First-principles data

Task: estimate the r²SCAN and r²SCAN+rVV10 result for Hg3BeTe4 [P-43m].
Answer: static dielectric constant 18.8

Task: estimate the r²SCAN and r²SCAN+rVV10 result for Ge3As2P [C2/m].
Answer: static dielectric constant 13.2

In experiments on CdAs2 (I4122), the static permittivity is 17 (in the basal plane, 295 K, far-infrared reflectivity).
Task: estimate the r²SCAN and r²SCAN+rVV10 result for CdAs2 [I4_122].
Answer: static dielectric constant 17.7

Q: What does r²SCAN+U and HSE06 give for BiNiO3 [R3]?
A: The static dielectric constant is 19.1.

Q: What does r²SCAN and r²SCAN+rVV10 give for C6H15BrN3NaO3 [P31c]?
A: The static dielectric constant is 4.1.

Experiment gives GaSb (F-43m) a static permittivity of 15 (298 K).
Q: What does r²SCAN and r²SCAN+rVV10 give for GaSb [P4_2/mnm] (remark: has imaginary modes)?
A: The static dielectric constant is 14.5.

Q: What does r²SCAN+U and HSE06 give for Na5MnO4 [Pmn21]?
A: The static dielectric constant is 8.7.

Q: What does DFT-r2SCAN give for Y2(SeO3)3 [P-1]?
A: The static dielectric constant is 8.5.